DFT results

Ni7Zn in Fm-3m, #225 by LDA (remark: doubtful: it includes the strain energy of another functional's geometry) → ΔEf -0.07 eV atom⁻¹
Li2ThBi2 in P-3m1, #164, at 3 GPa by PBEsol → CBM effective mass 0.28 m_0
NbZrSTe3 in P3m1, on the lattice of NbPtSTe3 by rVV10 → density of states N(E) averaged over approximately EF ± 0.2 eV 0.793 states/eV per atom
Mg2HfSbO6 in R3 by r2SCAN → theoretical VBM–CBM gap 0.00 eV
PbHg3TeSe3 in Cm, #8 by r2SCAN → direction-averaged hole mass mh (harmonic mean) 0.495 m_0
ZrSe2 in P4/nmm, #129 by PBEsol+SOC → density of states N(E) averaged over approximately EF ± 0.2 eV 0.128 states/eV per atom
FeCo4Si2 in R-3m, #166 by PET-OMat-S (machine-learned potential) → elastic stiffness c44 70.03 GPa, Voigt-Reuss-Hill Poisson ratio ν_VRH 0.310, aggregate compressional wave velocity VP 6.598 km/s, isotropic aggregate VS 3.461 km/s, θD^el 509.1 K
RhLi7 in Fm-3m, #225 by SG4 → density of states N(E) averaged over approximately EF ± 0.2 eV 0.402 states/eV per atom, Hill-averaged shear modulus GH 10.94 GPa, E_VRH 29.02 GPa, elastic stiffness c11 33.41 GPa, elastic stiffness c12 24.97 GPa, elastic stiffness c44 20.27 GPa
Au2InSn in Pm, #6, Pm order with 0% unlike pairs by PET-OMat-S (machine-learned potential) → relative energy E_rel (reference: R3m ordering) 6.975 meV atom⁻¹
TiCo6Ge6 in P6/mmm, #191, -2.25% uniaxial strain along [0001] by r2SCAN → a 5.024 angstrom, unit-cell edge length c 7.431 angstrom, crystallographic density Dx 8.559 g/cm3, ⟨dNN⟩ 2.382 angstrom, shortest Ti nearest-neighbour distance 2.479 angstrom, maximum first-shell Ti–neighbour separation r_max 3.121 angstrom
NbPtSSe3 in P3m1, #156 by LDA → ΔEf -0.65 eV atom⁻¹
Na4Y2ScInS8 in C2/m, #12, +1% biaxial strain in the (100) plane by HSE06 → energy at which optical absorption first reaches 10 per micrometre 3.507 eV, reflectance at 589 nm 17.61 %, n at 589 nm 2.446, extinction coefficient k at 589 nm 0.002, n at 193 nm 2.612, extinction coefficient k at 193 nm 1.235
Zr2InN in P6_3/mmc, #194, +1.6% biaxial strain in the (0001) plane by r2SCAN+rVV10 → density of states N(E) averaged over approximately EF ± 0.2 eV 0.417 states/eV per atom, average in-plane stress (tensile positive) 3.830 GPa
C28H14F2N4 in P-1, #2 by HSE06+D3(BJ) → theoretical VBM–CBM gap 0.45 eV
Nb3Si2 in P4/mbm, #127 by PET-OMat-S (machine-learned potential) → lowest zone-centre optic mode frequency (negative when imaginary) 93.94 cm-1
CoCu7 in P-6m2, #187 by PBEsol → mean atomic volume 11.2 Å³/atom
Au5Zn4Si in P4/mmm, #123 by PET-OMat-S (machine-learned potential) → elastic stiffness c11 104.9 GPa, elastic stiffness c12 105.2 GPa, elastic stiffness c13 106.6 GPa, elastic stiffness c33 116.3 GPa, elastic stiffness c44 22.73 GPa
Ba2SrRuS6 in I4/m, #87, at 3 GPa by r2SCAN (remark: doubtful: the average over energy may be far from the value at the Fermi level itself, and can even change the other way) → density of states N(E) averaged over approximately EF ± 0.2 eV 0.337 states/eV per atom
C8H4N2 in P2_1/c, #14, at 1.5 GPa by HSE06+D3 → a 3.717 angstrom, unit-cell parameter b 6.965 angstrom, unit-cell edge length c 11.36 angstrom, crystallographic density Dx 1.473 g/cm3, ⟨dNN⟩ 1.146 angstrom, shortest H nearest-neighbour distance 1.079 angstrom; vs measured: C8H4N2 (P21/c): a = 3.868, b = 7.08, c = 12.127 Å (single crystal, 293 K, single-crystal diffraction, on the paper's own axes)
ordered Rb1.5K0.5CuSb in Pm, #6, -3.6% uniaxial strain along [100], other dimensions held by r2SCAN → ⟨dNN⟩ 3.026 angstrom, shortest K nearest-neighbour distance 3.555 angstrom, maximum first-shell K–neighbour separation r_max 4.556 angstrom
AgCu in R-3m, #166, -1.5% uniaxial strain along [0001] by MACE-MPA-0 (machine-learned potential) → mean atomic volume 15.2 Å³/atom
ordered Cd0.5Zn0.5Se0.5Te0.5 in P4/nmm, #129 by r2SCAN → mean atomic volume 23.3 Å³/atom
NaInCr2O8 in C2/m, #12, on the lattice of NaGaCr2O8 by B3PW91 → theoretical VBM–CBM gap 4.11 eV
MgSiO3 post-perovskite in Cmcm, -3% biaxial strain in the (001) plane by SCAN+rVV10 → reflectance at 589 nm 7.483 %, n at 589 nm 1.753, extinction coefficient k at 589 nm 0.000, n at 193 nm 1.921, extinction coefficient k at 193 nm 0.001; vs measured: unstrained MgSiO3 (clinoenstatite): refractive index 1.66 (at 589 nm, single listed index)